First-principles data

| formula | symmetry | case | theory | remark | result | experimental value |
|---|---|---|---|---|---|---|
| Nb2TiN3 | P-6m2, #187 | - | PET-OMAD-S (machine-learned potential) | - | lowest ω_opt(Γ) (< 0 if imaginary) 155.3 cm-1 | - |
| c-BN | - | ε_biax = -1% in the (001) plane | GW (G0W0@PBE) | - | computed minimum direct band gap 11.06 eV | BN (hexagonal (h-BN), P63/mmc): smallest direct gap 6.45 eV (film, doped, 300 K, photocurrent excitation spectroscopy) |
| TiAgCu2 | I-4m2 | - | PBE | - | atomic volume 15 Å3/atom | - |
| rocksalt HfN | - | uniaxial strain ∥ [110]: +1.6%, transverse dimensions constant | r2SCAN | - | lowest ω_opt(Γ) (< 0 if imaginary) 468.4 cm-1 | - |
| TaHfN2 | P-6m2, #187 | - | PET-OMAD-S (machine-learned potential) | without LO-TO splitting | highest Γ-point phonon frequency 649 cm-1 | - |
| Li2ClF | P4/mmm, #123 | - | PBEsol | - | maximum phonon frequency at Γ (simulation cell) 508.6 cm-1 | - |
| AlInP2 | P-4m2 | - | PET-OMat-S (machine-learned potential) | - | atomic volume 23 Å3/atom | - |
| kotulskite (PdTe) | P63/mmc | +0.75% biaxial strain in the (0001) plane | r2SCAN | - | atomic volume 22 Å3/atom | unstrained PdTe (P63/mmc): volume 21.17 Å³/atom (diffraction) |
| rocksalt LiF | - | - | LDA | - | atomic volume 8 Å3/atom | volume 8.17 Å³/atom (diffraction) |
| AlWTiC | P63mc, #186 | - | MACE-MPA-0 (machine-learned potential) | - | stiffness matrix element C44 135.0 GPa; VRH Poisson's ratio 0.263; isotropic aggregate V_P 6.662 km s⁻¹; speed of sound (shear waves, polycrystal) 3.779 km s⁻¹; Debye temperature Θ_D from the average sound velocity 527.0 K | - |
| CrB-type CaSi | Cmcm, #63 | - | PBEsol | - | D(E) averaged from about 0.2 eV below to about 0.2 eV above E_F 0.462 states/eV per atom; Drude ħω_p (rms average over x, y and z) 3.035 eV; (ρλ)_avg over directions 23.99 10⁻¹⁶ Ω m² | - |
| tetragonal LaC2 | - | at 12 GPa | r2SCAN | - | D(E) averaged from about 0.2 eV below to about 0.2 eV above E_F 0.291 states/eV per atom; average electron speed at the Fermi level 8.114 10⁵ m/s; Drude ħω_p (rms average over x, y and z) 6.185 eV; unscreened plasma energy in the basal plane 5.686 eV; unscreened plasma frequency along c 7.078 eV; (ρλ)_avg over directions 11.74 10⁻¹⁶ Ω m² | - |